Simulation summary

At the OFR2 level, MgZn$_{3}$S$_{2}$Se$_{2}$ (Amm2, No. 38) shows a mean atomic volume of 22 Å3/atom. According to GGA-PBEsol, ZrCu2Hg (Fm-3m) has an enthalpy of formation of -0.2 eV per atom. According to GGA-PBEsol, alpha-BaHfP$_{2}$O$_{8}$ (+0.75% uniaxial strain along [001]) has a minimum optical phonon frequency ω$_{min}$ at the Γ point (imaginary modes negative) of 25.57 cm^-1, an orientationally averaged electronic relative permittivity ε$_{r}$,∞ of 3.030 and a n$_{avg}$ (long-wavelength limit, mean over directions) of 1.741. According to rVV10, SnCdSeTe (P63mc) has an orientationally averaged effective hole mass (harmonic average) of 0.294 mₑ, a polycrystalline shear modulus in the Voigt-Reuss-Hill approximation of 8.06 GPa, a Young's modulus E in the Hill approximation of 21.62 GPa, a C$_{11}$ of 43.08 GPa and a C$_{12}$ of 17.49 GPa. At the HSE level, Ag$_{8}$Ge (I4/mmm, No. 139) shows a calculated E$_{g}$ of 0.0 eV. At the MS-PBEl level, Mo$_{2}$RuRh$_{3}$Si$_{2}$ (I4mm, No. 107) shows a mean atomic volume of 13 Å3/atom. According to PET-OMAD-S (machine-learned potential), MgAg2SiSe4 (I-42m) has a mean atomic volume of 25 Å3/atom. According to r²SCAN, Sc$_{2}$TiN$_{2}$ (R-3m, No. 166) has an enthalpy of formation of -1.7 eV per atom. At the GGA-PBEsol level, Ga$_{4}$Te$_{3}$SSe$_{2}$ (Cm, No. 8) shows an orientationally averaged effective hole mass (harmonic average) of 0.247 mₑ and a Γ-point frequency of the computational cell's topmost phonon branch of 338.4 cm^-1. According to PBEsol+DMFT, Sc$_{4}$TiN$_{4}$ (I4/m, No. 87) has a calculated E$_{g}$ of 0.0 eV. According to GGA-PBEsol, CaSc$_{2}$TiO$_{6}$ (R-3, No. 148) has a polycrystalline shear modulus in the Voigt-Reuss-Hill approximation of 65.06 GPa, a Young's modulus E in the Hill approximation of 163.6 GPa, a C$_{11}$ of 298.4 GPa, a C$_{12}$ of 100.9 GPa and a C$_{13}$ of 43.03 GPa. At the PET-OMat-S (machine-learned potential) level, CsBeBr$_{3}$ (C2/m, No. 12) shows a polycrystalline shear modulus in the Voigt-Reuss-Hill approximation of 3.11 GPa, a Young's modulus E in the Hill approximation of 8.14 GPa, a Γ-point frequency of the computational cell's topmost phonon branch of 521.0 cm^-1, a Poisson's ratio from the Hill-averaged bulk and shear moduli of 0.310, a polycrystalline longitudinal sound velocity of 1.798 km s⁻¹ and a transverse wave speed c$_{T}$ in a polycrystalline solid of 0.944 km s⁻¹. At the GGA-PBEsol level, Pt$_{2}$P$_{3}$N (P2$_{1}$, No. 4) (-3% uniaxial strain along [010]) shows a mean atomic volume of 14 Å3/atom. According to HSE03, Ta$_{3}$W$_{2}$Nb (P4/mmm, No. 123) (remark: without LO-TO splitting) has a highest Γ-point phonon frequency of 206 cm^-1. At the SOGGA level, CsAgAlF$_{6}$ (C2, No. 5) shows a mean atomic volume of 18 Å3/atom. In the lab, CsAgAlF6 (Pnma) shows a volume of 15.37 Å³/atom (diffraction). According to GGA-PBEsol, AuGeTe$_{4}$ (C2/m, No. 12) (+1.2% biaxial strain in the (010) plane) has a mean atomic volume of 26 Å3/atom. At the HSEsol level, Ca2Y2AgAuTe6 (Amm2) (-2% biaxial strain in the (001) plane) shows a calculated min. direct gap of 1.259 eV. At the HSE level, Al$_{2}$PSb (R3m, No. 160) (at 2 GPa) shows a calculated E$_{g}$ of 1.0 eV. According to GGA-PBEsol, Cs2SrMnBr6 (P-3m1) has a polycrystalline shear modulus in the Voigt-Reuss-Hill approximation of 5.49 GPa, a Young's modulus E in the Hill approximation of 13.81 GPa, a C$_{11}$ of 19.48 GPa, a C$_{12}$ of 6.41 GPa, a C$_{13}$ of 2.44 GPa and a C$_{33}$ of 23.95 GPa. At the HSE level, RbMg$_{4}$PAs$_{2}$ (P4/mmm, No. 123) (on the lattice of CsMg4PAs2) shows a calculated E$_{g}$ of 2.0 eV. At the SCAN level, TiPdCu$_{2}$ (Pmmn, No. 59) (on the lattice of TiPdAu2) shows an electronic density of states near the Fermi level (within about 0.2 eV) of 0.657 states/eV per atom. At the HSE level, Bi$_{2}$O$_{2}$Se (I4/mmm, No. 139) (at 7.5 GPa) shows a mean atomic volume of 17 Å3/atom. When Bi2O2Se (I4/mmm) at ambient pressure is measured, the volume is 18.49 Å³/atom (diffraction). According to HISS, Cs2PtCl2Br2 (Pmm2) (under biaxial strain of -3% in the (001) plane, other dimensions fixed) (remark: without LO-TO splitting) has a highest Γ-point phonon frequency of 318 cm^-1. According to r²SCAN, HfSc$_{2}$Au (P4/mmm, No. 123) has an electronic density of states near the Fermi level (within about 0.2 eV) of 0.907 states/eV per atom and a mean magnitude of the group velocity on the Fermi surface of 3.100 10⁵ m/s. According to LDA, BeAg2SnTe4 (I-42m) (+0.75% shear strain between [100] and [001]) has an electronic density of states near the Fermi level (within about 0.2 eV) of 0.203 states/eV per atom. According to PET-MAD-S 1.6+D3(BJ) (machine-learned potential), SrCd$_{2}$F$_{6}$ (P-31m, No. 162) has a polycrystalline shear modulus in the Voigt-Reuss-Hill approximation of 16.01 GPa, a Young's modulus E in the Hill approximation of 44.09 GPa, a C$_{11}$ of 93.62 GPa, a C$_{12}$ of 65.45 GPa, a C$_{13}$ of 55.98 GPa and a C$_{33}$ of 53.24 GPa. According to HSE, Ta4C3O (Pm-3m) (remark: doubtful: it includes the strain energy of another functional's geometry) has a TaC–TaO mixing energy (Fm-3m endmembers as reference) of -51.87 meV/atom. At the LDA level, ScMg3 (P63/mmc) shows a calculated E$_{g}$ of 0.0 eV. At the r²SCAN level, Rb$_{2}$KTlI$_{4}$ (P2/m, No. 10) (+2.4% uniaxial strain along [100], other dimensions held) (remark: without LO-TO splitting) shows a highest Γ-point phonon frequency of 106 cm^-1. At the HSE level, Cu$_{2}$CdSiSTe$_{2}$Se (Cm, No. 8) (+1.2% shear strain between [100] and [010]) shows a minimum optical phonon frequency ω$_{min}$ at the Γ point (imaginary modes negative) of 45.49 cm^-1. According to optPBE-vdW, MnCdSe2 (R-3m) (on the lattice of MnHgSe2) has an electronic density of states near the Fermi level (within about 0.2 eV) of 0.455 states/eV per atom, a mean magnitude of the group velocity on the Fermi surface of 2.880 10⁵ m/s, a spin polarization around the Fermi energy of -30.65 % and a largest on-site spin moment of 2.966 Bohr magnetons. At the r2SCAN+rVV10 level, InGaBP$_{3}$ (P6$_{3}$mc, No. 186) (-1% biaxial strain in the (0001) plane) shows a calculated E$_{g}$ of 0.2 eV.